Compound  Symmetry  System  Theory  Remark  Total magnetic moment per atom [μ_B/atom]  experiment
MnCo5Pt2  I4/mmm  -  DFT-PBEsol  -  1.4  -
PtNO2F6  Cmmm, no. 65  P = 2 GPa  HISS  -  0.1  -
rock-salt manganese selenide  -  -  r²SCAN+SOC  not the ground state  2.5  -
Mg3CoMn6O16  P3m1  -  DFT-HSE06  not the ground state  0.8  -
hcp Co  P63/mmc  -  DFT-r2SCAN  -  1.7  saturation moment per atom 1.72 μB (extrapolated to 0 K)
Cu2InSbO6  R3, no. 146  -  DFT (LDA)  -  0.0  -
D022 VPt3  -  +2% (100) biaxial strain  DFT-PBEsol  -  0.1  unstrained VPt3 (I4/mmm): saturation moment per atom 0.025 μB (4.2 K, high-field magnetization to 150 kOe)
YCo2P2  I4/mmm, no. 139  -  LDA (VWN)  -  0.2  -
SrCe3Hg4  Im-3m  -  HISS  -  0.4  -
AuMnS2  R-3m, no. 166  -  DFT (LDA)  -  0.5  -
L10 NiPt  P4/mmm, no. 123  -  DFT-HSE06  -  0.8  Ni0.5Pt0.5 (alloy, Fm-3m): saturation moment per atom 0.22 μB (average moment per atom)
MgFeO4  Pnc2, no. 30  in the MgRuO4 lattice  DFT-PBEsol  -  0.3  -
TiV2CN2  P3m1, no. 156  in the TiW2CN2 lattice  DFT-PBEsol  -  0.2  -
TiRhCoNi  Pmmm, no. 47  -  PBEsol+SOC  -  0.3  -
VRuPtAu  Pmmm, no. 47  -  DFT-PBEsol  -  0.1  -
Ba2V3O9  P21, no. 4  under uniaxial strain of +1.5% in the [001] direction  r²SCAN+D3(BJ)-ATM  -  0.1  -
nickel metasilicate  R-3, no. 148  -  DFT-r2SCAN  -  0.4  -
AgNi5  Pmmm, no. 47  in the AgCu5 lattice  DFT-HSE06  -  0.8  -
NiC2N2SeS  Cm, no. 8  -  LDA+U  -  0.3  -
ordered Zr0.5Ti0.5Cl3  Fm-3m, no. 225  -  DFT-r2SCAN  not the ground state  0.2  -
CrNi5  P4/mmm, no. 123  -  AM05  -  0.3  -
CrMn2Ga  Fm-3m, no. 225  +2.4% (001) biaxial strain  r²SCAN+SOC  doubtful: the run may have ended in a false, metastable or unconverged electronic or spin state  2.9  -
Y4TiAl5  P4/mmm, no. 123  -  DFT-PBEsol  -  0.1  -
Fe3Ge  Pm-3n  -  DFT-HSE06  -  2.1  Fe3Ge (hexagonal D0_19 (ε), P63/mmc): saturation moment per atom 1.65 μB (0 K)
InMnVBr6  P312, no. 149  -  DFT-r2SCAN  -  0.8  -
IrCo  Fddd, no. 70  -  DFT-r2SCAN  -  0.9  -
Fe2As2O7  C2/m  -  DFT-r2SCAN  doubtful: it relaxed to a cell whose proportions differ from the given one's by over 8%  0.7  -
CrAu8  I4/mmm, no. 139  -  AM05  -  0.5  -
Mn3ZnC  Pm-3m, no. 221  +2.4% (110) biaxial strain  WC  -  1.5  unstrained Mn3ZnC (perovskite, Pm-3m): saturation moment per atom 0.6 μB
L21 Co2MnGa  -  +2% (111) biaxial strain  DFT-PBEsol  -  1.0  unstrained Co2MnGa (L21 full Heusler, Fm-3m): saturation moment per atom 1 μB (single crystal, SQUID magnetometry)
Pt4NiHg  P4/mmm  -  DFT-PBEsol  doubtful  0.2  -
Ba2ScRuO6  Fm-3m, no. 225  -  rev-vdW-DF2+SOC  not the ground state  0.3  -